Calculated properties

## LiCr2O4 (P2_1/c)
r2SCAN meta-GGA results
E_form: -2.3 eV per atom

## Cs4NaI3 (Pm-3m)
DFT (PBE) results
E_form: -1.1 eV per atom

## NiCoF6 (R-3)
r2SCAN+U results
E_form: -2.0 eV per atom

## K5Ag3F12 (P-1)
r2SCAN meta-GGA results
E_form: -2.2 eV per atom

## delafossite YCuO2 (R-3m)
DFT (PBEsol) results
E_form: -2.4 eV per atom

## Ta3RhC2 (P6_3/mmc)
r2SCAN meta-GGA results
E_form: -0.6 eV per atom

## YRuB2 (Pnma)
r2SCAN meta-GGA results
E_form: -0.6 eV per atom

## Ag2Ca(CO3)2 (R-3)
r2SCAN meta-GGA results
E_form: -1.5 eV per atom

## CaNiSi3 (Cmmm)
r2SCAN meta-GGA results
E_form: -0.5 eV per atom

## spinel cobalt orthotitanate (Fd-3m)
HSE06 hybrid DFT results
E_form: -2.2 eV per atom
experiment: formation enthalpy = -1447 kJ/mol (298 K)

## TbTe (Fm-3m)
DFT (PBE) results
E_form: -1.3 eV per atom
experiment: formation enthalpy = -340 kJ/mol (powder, 298 K, EMF of concentration cells)

## LiB5S2 (I422)
DFT (PBE) results
E_form: -0.3 eV per atom

## Li4GeO3(O2) (C2/m)
r2SCAN meta-GGA results
E_form: -1.9 eV per atom

## rocksalt yttrium mononitride
r2SCAN meta-GGA results
E_form: -2.0 eV per atom
experiment: formation enthalpy = -301 kJ/mol (298 K)

## Gd2NiSi2 (C2/m)
DFT (PBE) results
E_form: -0.8 eV per atom

## Li5Nb3O6F2 (Cm), ISPIN = 1
r2SCAN meta-GGA results
E_form: -2.7 eV per atom

## Rb2PdH4 (P4_2/mnm)
r2SCAN meta-GGA results
E_form: -0.3 eV per atom

## magnesium tungsten oxide (F-43m)
DFT (PBE) results
E_form: -2.4 eV per atom
experiment: MgWO4 (P2/c): formation enthalpy = -1517 kJ/mol (298 K, Kubaschewski's thermochemical tables)

## Zr8H9 (F-43m)
r2SCAN meta-GGA results
E_form: -0.4 eV per atom

## Cu3MnO5 (P2/m)
r2SCAN meta-GGA results
E_form: -1.2 eV per atom

## Ti5W2B10C2 (R-3m)
r2SCAN meta-GGA results
E_form: -0.9 eV per atom

## SrScCl5 (P2_1/c)
r2SCAN meta-GGA results
E_form: -2.6 eV per atom

## LiYb2Cl5 (C2/c)
r2SCAN meta-GGA results
E_form: -2.5 eV per atom

## Mn3TeS2 (Cmcm)
r2SCAN meta-GGA results
E_form: -0.9 eV per atom

## NbMoN2 (P6_3/mmc)
DFT (PBE) results
E_form: -0.7 eV per atom

## uranium tetraboride (P4/mbm)
r2SCAN meta-GGA results
E_form: -0.6 eV per atom
experiment: formation enthalpy = -245.6 kJ/mol (298 K)

## BaAu3Ge (P4/nmm)
r2SCAN meta-GGA results
E_form: -0.6 eV per atom

## CoRuP (F-43m)
DFT-LDA results
E_form: -0.5 eV per atom

## LaSbTe (P4/nmm)
r2SCAN meta-GGA results
E_form: -1.5 eV per atom

## LiCuCrF6 (C2)
r2SCAN+U results
E_form: -2.7 eV per atom

## sodium triniobate (Pccm)
r2SCAN meta-GGA results
E_form: -2.7 eV per atom

## CsNbF6 (R-3)
r2SCAN0 results
E_form: -3.5 eV per atom